Calculated properties

TiNb₃Se₈ (space group C2/m) by SevenNet-l3i5 (machine-learned potential) → bulk modulus 65 GPa
Sn₄PbS₅ (space group I4/mmm) by DFT (PBEsol) → bulk modulus 61 GPa
zinc metasilicate (ZnSiO₃) (space group Cm) by MACE-MPA-0 (machine-learned potential) (remark: doubtful: it relaxed to a cell whose proportions differ from the given one's by over 8%) → bulk modulus 80 GPa [measured: ZnSiO3 (ilmenite): bulk modulus 216 GPa (K' assumed 4, static compression XRD)]
dhcp aluminium by EAM (force field) → bulk modulus 74 GPa [measured: Al (Fm-3m): bulk modulus 75 GPa (pure, soft)]
TaGe (space group I4₁md) by PET-MAD-S 1.6 (machine-learned potential) → bulk modulus 169 GPa
body-centered cubic columbium by revPBE → bulk modulus 167 GPa [measured: bulk modulus 169 GPa (bcc)]
HgCs₄P₂ (space group R3̄m) by DFT (PBEsol) → bulk modulus 14 GPa
cadmium monoxide (CdO) (space group F4̄3m) by MACE-MPA-0 (machine-learned potential) → bulk modulus 89 GPa [measured: CdO (halite, Fm-3m): bulk modulus 148 GPa (static compression)]
Cd2ZnS2Se (space group P3m1) by DFT (PBE) → bulk modulus 53 GPa
AuAg₃Cl₄ (space group I4/mmm) by GFN1-xTB (tight binding) (remark: doubtful: it relaxed to a cell whose proportions differ from the given one's by over 8%) → bulk modulus 65 GPa
AlGaIn₂O₆ (space group R3) by DFT (PBEsol) → bulk modulus 179 GPa
ZrTa5N6 (space group C2/m) by MACE-MPA-0 (machine-learned potential) → bulk modulus 286 GPa
As₂Sn₂O₇ (space group Fd3̄m) by DFT (PBEsol) → bulk modulus 170 GPa
Ga₃AsSb₂ (space group I4̄m2) by r2SCAN+D3(BJ)-ATM → bulk modulus 60 GPa
L10 FeNi (space group P4/mmm) by CHGNet 0.3.0 (machine-learned potential) → bulk modulus 106 GPa
CoRu₂PtSi₄ (space group Pm) by SevenNet-0 (machine-learned potential) → bulk modulus 193 GPa
Cr₂WNbN₂ (space group P4mm) by PET-OMat-S (machine-learned potential) → bulk modulus 302 GPa
Ti5MoAl10 (space group P4mm) by PET-OMat-S (machine-learned potential) → bulk modulus 112 GPa
In₈Cu₅Au₃ (space group P3̄m1) by SevenNet-0 (machine-learned potential) → bulk modulus 68 GPa
CdMn₄O₈ (space group C2/m) by MACE-MPA-0 (machine-learned potential) → bulk modulus 94 GPa
CsRbH2 (space group R-3m) by PBE+D3 → bulk modulus 10 GPa
zinc-blende GaP (space group F-43m) by LAK → bulk modulus 80 GPa [measured: bulk modulus 89 GPa (cubic)]
Nb₂Ta₂HfN₅ (space group R3̄m) by PET-OMat-S (machine-learned potential) → bulk modulus 282 GPa
NiLa₂GeO₆ (space group P4/mmm) by PET-OMat-S (machine-learned potential) → bulk modulus 167 GPa